Computed values

Compound, Symmetry, measured, Functional, B0 [GPa]
FeSi-type manganese monosilicide, -, bulk modulus = 164 GPa, PET-OMat-S (machine-learned potential), 155
CuRu, Pm-3m, -, PET-OMat-S (machine-learned potential), 210
ordered Ba0.5Sr0.5ZrO3, Fm-3m, -, MACE-MPA-0 (machine-learned potential), 153
BaZn2CTe, P3m1, -, PBE, 50
NbSi5C6, P3m1, -, GFN1-xTB (tight binding), 182
Zn7S3Se2Te2, Imm2, -, SevenNet-l3i5 (machine-learned potential), 57
Zn6SSe2Te3, P3m1, -, PET-OMat-S (machine-learned potential), 49
Na2InSn, P6_3/mmc, -, MACE-MPA-0 (machine-learned potential), 21
B8P3As2Sb3, P3m1, -, PET-MAD-S 1.6 (machine-learned potential), 135
Zr2SnPtS8, C2/c, -, PBE, 34
AgFeF4, Cmmm, -, MACE-MPA-0 (machine-learned potential), 51
ordered Zr0.5Ti0.5Mo2N3, P-3m1, -, PET-OMAD-S (machine-learned potential), 310